In [I4/mmm], +3% uniaxial strain along [001], other dimensions held / TM / optical reflectance for 589 nm light: 90.91 % / refractive index at 589 nm: 0.952 / extinction coefficient κ (λ = 589 nm): 6.171 / refractive index at 193 nm: 0.092 / extinction coefficient κ (λ = 193 nm): 1.772 [experiment: unstrained In (I4/mmm): refractive index 1.02 (at 500 nm)]
tetragonal SrZrO3 [I4/mcm] / r²SCAN / mean atomic volume: 14.0 A^3/atom [experiment: SrZrO3 (Pnma): volume 13.79 Å³/atom (diffraction)]
TiIrNi2Ge2 [P4mm] / WC (remark: doubtful: it includes the strain energy of another functional's geometry) / E_f: -0.40 eV/atom
Pt3NiS4 [Fmmm] / r²SCAN / mean atomic volume: 17.9 A^3/atom
AgNiGe2 [P2_1/m] / GGA-PBEsol / avg. NN distance at the Ge site (12 neighbors): 2.804 angstrom
Zn6IrCaBa [P3m1] / GGA-PBEsol / computed band gap Eg: 0.00 eV
Ge3Bi2Te6 [R-3m], [1-100]–[0001] shear strain: +3.6% / r2SCAN+rVV10 (remark: doubtful) / reciprocal of the direction-averaged inverse hole effective mass: 0.175 m_e
LaKCl4 [P4/mmm] / LDA+SOC / mean atomic volume: 26.7 A^3/atom
CoFeY2Ge4 [C2] / HISS / computed band gap Eg: 0.00 eV
Pt2MnZr [I-4m2], moments aligned ↑↑↓ / GGA-PBEsol / ⟨dNN⟩: 2.765 angstrom
Mo2Nb4Si3Ge [Imma] / HISS (remark: doubtful: it includes the strain energy of another functional's geometry) / energy relative to the Amm2 ordering: 2.291 meV per atom
carbon dioxide (CO2) [P4_2/mnm], initial structure: P41212 / r2SCAN+D3(BJ)-ATM / computed band gap Eg: 7.29 eV
SnSc3 [Pm-3m], in the Ti3Sn lattice / r²SCAN / B0: 153 GPa
Zn2Sb2O7 [C2/m] / GGA-PBEsol / E_f: -1.35 eV/atom
YbPt3B2 [P6/mmm] / GGA-PBEsol (remark: doubtful: two programs disagree under PBEsol) / DOS near EF (about ±0.2 eV): 2.082 states/eV per atom
AgBa4P [P2/m] / PET-OMat-S (machine-learned potential) / mean atomic volume: 51.5 A^3/atom